| crystal | space group | system | method | result | observed |
|---|---|---|---|---|---|
| α-stannous selenide | - | - | PBEsol0 | calculated band gap 1.60 eV | band gap 0.9 eV (orthorhombic GeS type) |
| YPdAs | F-43m | on the lattice of YPdSb | PBEsol | lowest optical phonon at the zone centre (negative if imaginary) 115.0 cm⁻¹ | - |